When AgCuTi₄Zr₆ (I4/mmm, No. 139) is calculated with MACE-MPA-0 (machine-learned potential), the bulk modulus B is 103 GPa.
We ran PBEsol on AuIn₃Pd₂ (P3̄m1, No. 164) and found that its bulk modulus B is 118 GPa.
We ran rVV10 on Pt₂Se₄Te₂Zr (P3m1, No. 156) and found that its bulk modulus B is 45 GPa.
When Hf2Co (I4/mcm) is calculated with PET-OMat-S (machine-learned potential), the bulk modulus B is 133 GPa.
We ran PET-OMat-S (machine-learned potential) on ordered Cd₀.₇₅Hg₀.₂₅SnS (Cm, No. 8) and found that its bulk modulus B is 24 GPa.
Measurements on Na2S (Fm-3m) find a bulk modulus of 49.4 GPa (antifluorite, isothermal, literature value used as model input). When antifluorite Na₂S is calculated with PET-OMAD-S (machine-learned potential), the bulk modulus B is 28 GPa.
When S₂Se₄Ti₃ (P3̄m1, No. 164) is calculated with LDA, the bulk modulus B is 53 GPa.
We ran PBEsol on RbSnGaF6 (P1) and found that its bulk modulus B is 18 GPa.
When Ta2GeSi3 (C2) is calculated with MACE-MPA-0 (machine-learned potential), the bulk modulus B is 216 GPa.
We ran PET-OMat-S (machine-learned potential) on Mn₂OsSi (Pmmm, No. 47) and found that its bulk modulus B is 175 GPa.
Experimentally, CdO (Fm-3m) has a bulk modulus of 150 GPa (powder, high-pressure X-ray diffraction). When CdO (Pm3̄n, No. 223) is calculated with r2SCAN, the bulk modulus B is 86 GPa.
We ran LDA on Bi3Sb2S (P-3m1) and found that its bulk modulus B is 67 GPa.
When LaN₄Zr₃ (Pm3̄m, No. 221) is calculated with r2SCAN, the bulk modulus B is 216 GPa.
When GeRh₃Sc₂ (R3̄m, No. 166) is calculated with PBEsol, the bulk modulus B is 174 GPa.
We ran PET-MAD-S 1.6 (machine-learned potential) on CdPb₃Se₃Te (R3m, No. 160) and found that its bulk modulus B is 23 GPa.
We ran PBEsol on Pt6ZnGa (Cmmm) and found that its bulk modulus B is 241 GPa.
When CTiW (Pmn2₁, No. 31) is calculated with PET-OMAD-S (machine-learned potential), the bulk modulus B is 240 GPa.
We ran PET-OMat-S (machine-learned potential) on La₂PtTe (R3̄m, No. 166) and found that its bulk modulus B is 55 GPa.
When In₂S₂Te (I4₁md, No. 109) is calculated with PET-OMAD-S (machine-learned potential), the bulk modulus B is 18 GPa.
When Al₃CuIr₄ (P4/mmm, No. 123) is calculated with PBEsol, the bulk modulus B is 250 GPa.
We ran HSE12 on GeIrSi (Pmn2₁, No. 31) and found that its bulk modulus B is 174 GPa.
When RuSi (R-3m) is calculated with PBEsol, the bulk modulus B is 277 GPa.
We ran PET-OMat-S (machine-learned potential) on Ag₅Zr (Cmmm, No. 65) and found that its bulk modulus B is 95 GPa.
We ran PBEsol on InAl3As3Bi (P3m1) and found that its bulk modulus B is 58 GPa.